{"formula": "CoFe", "sg": "Cmmm", "case": "(1 0 0) surface, 9.7 Å slab", "xc": "DFT (PBE)", "vacuum work function [eV]": 3.41}
{"formula": "WS₂", "case": "vanadium incorporated on the tungsten sublattice in a sheet, 1/12 substitution", "xc": "DFT-LDA", "vacuum work function [eV]": 5.90}
{"formula": "dhcp Co", "case": "(0001) surface, 9.9 Å slab", "experiment": "Co (hcp, P63/mmc): work function = 5.1 eV ((0001) face, 300 K, photoemission)", "xc": "r2SCAN meta-GGA", "vacuum work function [eV]": 5.05}
{"formula": "ScTaGe4", "sg": "F222", "case": "(110) surface, 6.7 Å film", "xc": "DFT-LDA", "vacuum work function [eV]": 4.63}
{"formula": "rock-salt ZrN", "sg": "Fm3̄m", "case": "(1 1 0) surface, 9.7 Å slab", "experiment": "ZrN (Fm-3m): work function = 3.9 eV", "xc": "WC", "vacuum work function [eV]": 2.69}
{"formula": "CoNi₂Si₆", "sg": "Immm", "case": "(0 0 1) surface, 5.7 Å slab", "xc": "DFT-LDA", "vacuum work function [eV]": 5.06}
{"formula": "NbW", "sg": "Cmme", "case": "(0 1 0) surface, 6.8 Å slab", "xc": "DFT (PBEsol)", "vacuum work function [eV]": 4.78}
{"formula": "rutile VO₂", "sg": "P4₂/mnm", "case": "(1 0 0) surface, 6.8 Å slab", "experiment": "VO2 (P21/c): work function = 4.81 eV", "xc": "RPBE", "vacuum work function [eV]": 5.52}